Simulation summary

We ran DFT (PBEsol) on K$_2$TiBr$_4$I$_2$ in C2/m (at p = 3 GPa) and found that its volume is 28.7 Å³/atom.
When Sc$_2$Bi$_2$Sb$_2$Te$_9$ in Cm (at p = 2 GPa) is calculated with r2SCAN+D3(BJ), the hole mass (harmonic mean over directions) is 0.188 m_e.
We ran DFT-LDA on Cu3Au-type Pd$_3$Sn (-3% (001) biaxial strain) and found that its volume is 14.9 Å³/atom. As measured, unstrained Pd3Sn (Pm-3m) has a volume of 15.61 Å³/atom (diffraction).
We ran HSE06 hybrid DFT on PtI$_2$Br in C2/c (+1% (001) biaxial strain) and found that its lattice constant a is 7.361 Å, its lattice constant b is 12.27 Å, its lattice constant c is 13.32 Å, its density is 6.005 g/cm³, its mean distance to the nearest neighbour is 2.537 Å and its shortest distance from I to its first shell of neighbours is 2.609 Å.
When Cd$_4$SnTe$_5$ in R$\bar{3}$m is calculated with r2SCAN meta-GGA, the density is 6.950 g/cm³, the mean distance to the nearest neighbour is 3.039 Å, the lattice constant a is 4.335 Å, the lattice constant c is 53.15 Å and the mean distance from the Te site to its 6 nearest neighbours is 3.067 Å.
We ran r2SCAN meta-GGA on Zr$_2$CoPdSi$_2$ in C2/m and found that its bulk modulus is 178 GPa.
When CaCu$_2$O$_2$ in I4$_1$/amd is calculated with mBJ, the computed band gap is 1.93 eV.
When Pd$_5$Cu in P$\bar{6}$m2 is calculated with EAM (force field), the elastic constant C44 is 34.47 GPa, the Poisson's ratio (Hill average) is 0.380, the longitudinal speed of sound in a polycrystal is 4.615 km/s, the transverse speed of sound in a polycrystal is 2.029 km/s and the elastic Debye temperature is 280.0 K.
We ran r2SCAN meta-GGA on Rb5AuO2Se in P4/mmm and found that its computed smallest direct gap is 1.585 eV.
We ran HSEsol on ScInAl$_2$N$_4$ in P4/mmm and found that its computed smallest direct gap is 3.268 eV.
When Ba2ZnWO6 in Fm-3m is calculated with DFT (PBEsol), the Poisson's ratio (Hill average) is 0.309, the longitudinal speed of sound in a polycrystal is 5.393 km/s, the transverse speed of sound in a polycrystal is 2.833 km/s and the elastic Debye temperature is 398.8 K.
We ran r2SCAN meta-GGA on Fe$_3$Co in Immm (+4.5% (010) biaxial strain) and found that its magnetic moment is 2.54 μB/atom. In experiments on unstrained Fe3Co (phase not stated), the saturation moment per atom is 2.5 μB (approximate peak value of Fe-Co alloys near this composition).
When Sr$_2$BiSbO$_4$BrCl in Pm (at p = 2 GPa) is calculated with TPSS, the computed smallest direct gap is 3.901 eV.
When C$_{10}$H$_8$N$_2$S$_2$ in P2$_1$/c is calculated with DSH, the computed smallest direct gap is 5.288 eV.
We ran r2SCAN0 on BaSrGeAs2 in P21 (+1.5% biaxial strain in the (001) plane) and found that its computed smallest direct gap is 1.930 eV.
We ran r2SCAN meta-GGA on WNi$_7$ in I4/mmm (at the lattice parameters of WPd$_7$) and found that its density of states within about 0.2 eV of the Fermi level is 1.157 states/eV per atom, its spin polarisation near the Fermi level is -49.95 % and its largest spin moment on one atom is 0.998 μB.
When NaHgBr$_3$ in Pm$\bar{3}$m is calculated with PET-MAD-S 1.6 (machine-learned potential), the volume is 33.6 Å³/atom.
We ran r2SCAN+D3(BJ) on C$_{12}$H$_{16}$CdN$_2$S$_8$ in C2/m (+0.8% (010) biaxial strain) and found that its energy relative to the unstrained cell is 0.123 meV/atom and its mean in-plane stress, positive in tension is 0.207 GPa.
We ran HSE06 hybrid DFT on Zr$_2$CrMnCo$_2$ in Cmcm (+3% (100) biaxial strain) (remark: doubtful: it relaxed to a cell whose proportions differ from the given one's by over 8%) and found that its magnetic moment is 1.53 μB/atom.
When Ca$_2$MgO$_3$ in Immm is calculated with BLYP, the computed band gap is 4.12 eV.
We ran PET-OMat-S+D3(BJ) (machine-learned potential) on Bi$_3$InS$_2$Te$_4$ in R3m (remark: without LO-TO splitting) and found that its highest zone-center phonon is 236 cm-1.
When LiBa$_4$Bi$_3$O$_{12}$ in Im$\bar{3}$m (-1% [111] uniaxial strain) is calculated with HSE06 hybrid DFT (remark: doubtful: two programs disagree under PBEsol), the computed band gap is 2.07 eV.
We ran r2SCAN meta-GGA on Fe$_7$Pt$_2$Ni$_5$ in P4/mmm and found that its magnetic moment is 1.74 μB/atom.
When Y$_2$ReRu$_2$ in Immm is calculated with HSE06 hybrid DFT, the volume is 20.0 Å³/atom.